In2HgS4 in I-4 / PET-OMat-S (machine-learned potential) / bulk modulus K: 27 GPa
VNbTi2Si4 in Pmmm, +1.5% biaxial strain in the (001) plane / PBE+SOC / computed band gap: 0.0 eV
Cs2GeCl3I3 in R3m / r²SCAN / computed band gap: 0.5 eV
CdHgBe2S4 in P3m1, +1.5% uniaxial strain along [0001] / GGA-PBEsol / computed band gap: 0.7 eV
Mn3FeSi4 in R3 / GGA-PBE / net magnetic moment μ: 0.4 μB per atom
VTiCa2O6 in P4/mmm, at 4.5 GPa / HSE / computed band gap: 0.0 eV
SnNiAg2 in Pm, +1.5% biaxial strain in the (001) plane / r²SCAN / computed band gap: 0.0 eV
InAlSn2O6 in R3, -0.5% biaxial strain in the (0001) plane / DFT-LDA / computed band gap: 1.1 eV
ordered Ta0.5Nb0.5Si in R-3m / GGA-PBE / electronic density of states near the Fermi level (within about 0.2 eV): 0.626 states/eV per atom
AlAuTe2 in P-3m1 / MACE-MPA-0 (machine-learned potential) (remark: without LO-TO splitting) / highest phonon wavenumber at q = 0 (without LO–TO splitting): 195 cm^-1
CuAu-ordered Ga0.5In0.5P in P-4m2, +2.4% biaxial strain in the (001) plane, other dimensions held / GFN1-xTB (tight binding) / E_strain: 12.93 meV atom⁻¹ / mean in-plane stress σ_∥ (positive = tensile): 3.389 GPa
Al2Mg in Fmmm / GGA-PBE / V/N: 18 Å³ per atom
Sc2Sb2S3Te3, 2D form / GGA-PBE / IP: 5.0 eV
Cr4Nb2Ge5 in Ibam / GGA-PBE / V/N: 14 Å³ per atom
Al2CdS4 in I-4, at 4 GPa / SevenNet-l3i5 (machine-learned potential) / V/N: 21 Å³ per atom; vs expt.: Al2CdS4 (I-4) at ambient pressure: volume = 22.82 Å³/atom (diffraction)
ordered CdSe0.5Te0.5 in P-4m2 / GGA-PBE / ΔH_f: -0.5 eV/atom
Sn2ZrHfS8, 2D form, on the lattice of HfZrSn2Se8 / DFT-LDA / computed E_g^dir: 0.332 eV
Ta2SrBaO6 in P4/mmm / DFT-LDA / total DOS at the Fermi energy: 0.233 states/eV per atom
bcc W / GGA-PBEsol / electronic density of states near the Fermi level (within about 0.2 eV): 0.453 states/eV per atom / mean Fermi velocity ⟨v_F⟩: 8.066 10⁵ m/s / VRH shear modulus G: 157.4 GPa / Hill Young's modulus E_H: 406.4 GPa / c11: 548.1 GPa / c12: 212.9 GPa; vs expt.: shear modulus = 161 GPa (approximate value), Young's modulus = 407 GPa (wire), C11 = 522.4 GPa (bcc, 298 K), C12 = 203 GPa (cubic, single crystal, 298 K)
Sc4In2N3Sb3 in P3m1 / rVV10 / ΔH_f: -0.6 eV/atom
ordered Sc0.5In0.5N in Pmn21, +1.6% uniaxial strain along [001] / GGA-PBEsol / V/N: 15 Å³ per atom
diamond cubic Si / r²SCAN / bulk modulus K: 97 GPa; vs expt.: bulk modulus = 98 GPa (diamond)
K6Si2O7 in P21/c, +4.5% biaxial strain in the (100) plane / r²SCAN / V/N: 18 Å³ per atom; vs expt.: unstrained K6Si2O7 (P21/c): volume = 17.05 Å³/atom (diffraction)
CSi5N8 in R-3m / GGA-PBE / V/N: 8 Å³ per atom
GaInSeTe in Ima2, -0.75% biaxial strain in the (001) plane / GGA-PBE / E_strain: 0.558 meV atom⁻¹ / mean in-plane stress σ_∥ (positive = tensile): -0.367 GPa
GeCrTe3, 2D form, +4% biaxial strain in its plane / r²SCAN / net magnetic moment μ: 0.6 μB per atom
WTaN2 in Cm, +1.6% biaxial strain in the (001) plane / GGA-PBEsol / V/N: 12 Å³ per atom
Ru2TaTi in P4/mmm, -1% biaxial strain in the (001) plane / r²SCAN (remark: doubtful: the average over energy may be far from the value at the Fermi level itself, and can even change the other way) / electronic density of states near the Fermi level (within about 0.2 eV): 0.724 states/eV per atom
SnSi5C6 in P3m1, -2% uniaxial strain along [0001] / HSE06@PBE / computed E_g^dir: 3.573 eV
MgZnCl4 in C2/m, +1.6% biaxial strain in the (100) plane / PBE+D3(BJ) / unit-cell edge length a: 11.80 Å / lattice constant b: 3.647 Å / unit cell dimension c: 6.310 Å / crystallographic density D_x: 2.877 g/cm^3 / mean distance to the closest neighbouring atom: 2.494 Å / min. Cl–1NN distance: 2.489 Å
Si3GeSn2 in Imm2, +0.5% biaxial strain in the (001) plane / GFN1-xTB (tight binding) / V/N: 26 Å³ per atom
CaCl2 in Fm-3m, +3% biaxial strain in the (001) plane / GGA-PBEsol / lowest q = 0 optical phonon frequency ν_opt (minus sign if imaginary): 133.7 cm^-1 / direction-averaged optical dielectric constant: 3.149 / zero-frequency electronic refractive index (directional average): 1.775 / optical birefringence (extraordinary minus ordinary): -0.005; vs expt.: unstrained CaCl2 (phase not stated): refractive index = 1.52 (orthorhombic)